| formula | symmetry | case | method | remark | volume [Å³/atom] | observed |
|---|---|---|---|---|---|---|
| CH7Ga3O | P-1, no. 2 | - | rVV10 | - | 14.5 | - |
| NbAu2 | P6/mmm, no. 191 | biaxial ε∥ = -1.5%, (11-20) plane | r²SCAN | - | 16.9 | unstrained NbAu2 (P6/mmm): volume = 16.69 Å³/atom (diffraction) |
| ZnSb2Te | R3m | - | HSE06+D3(BJ) | - | 29.3 | - |
| HfZrTa2NbC5 | Imm2, no. 44 | - | r²SCAN | - | 11.7 | - |
| VReSe4 | Cm, no. 8 | at a pressure of 2 GPa | rVV10 | - | 20.1 | - |
| CsRbNaYCl6 | F-43m, no. 216 | biaxial ε∥ = -2.4%, (001) plane | PBEsol | - | 28.7 | - |
| BeSe2 | C2/m, no. 12 | at a pressure of 2 GPa | GFN1-xTB (tight binding) | doubtful | 17.7 | - |
| Ge6Se5Te | C2/m, no. 12 | biaxial ε∥ = -3%, (010) plane | r²SCAN | - | 22.3 | - |
| V5Pd7 | C2/m, no. 12 | - | PBEsol | - | 13.8 | - |
| Na6AsPS8 | Pm, no. 6 | - | r²SCAN | - | 26.2 | - |
| ordered AlP0.5As0.5 | Pmn21, no. 31 | uniaxially strained by +2.4% along [010] | GFN1-xTB (tight binding) | - | 21.7 | - |
| Lu2Pt2O7 | Fd-3m | - | r²SCAN | - | 11.7 | - |
| Rb2KNaCu2Sb2 | Pm | - | HSE06 | - | 33.2 | - |
| Al8AsP3Sb4 | C2 | - | PET-OMAD-S (machine-learned potential) | - | 24.7 | - |
| WCo4Ga3 | P4/mmm, no. 123 | - | PBEsol | - | 11.7 | - |
| GdCu2 | Imma, no. 74 | - | SevenNet-l3i5 (machine-learned potential) | - | 18.4 | - |
| Fe6BP2 | P-62m, no. 189 | non-spin-polarized | PBEsol | - | 9.9 | - |
| CuWO3F2 | P21/m, no. 11 | at a pressure of 4 GPa | PBEsol | - | 12.1 | - |
| YPd5Te | P4/mmm, no. 123 | - | PBEsol | - | 17.8 | - |
| SnGe12Si | R3m | - | r²SCAN | - | 23.4 | - |
| CrIn | Fd-3m, no. 227 | - | r2SCAN+rVV10 | - | 18.8 | - |
| CaScMg4Cu4 | P-1, no. 2 | - | HSE06 | - | 20.4 | - |
| calcium nitride fluoride (Ca2NF) | Fd-3m, no. 227 | - | PET-MAD-S 1.6 (machine-learned potential) | - | 15.4 | - |
| Hf4C2AsSe | P-6m2, no. 187 | - | SevenNet-0 (machine-learned potential) | - | 15.9 | - |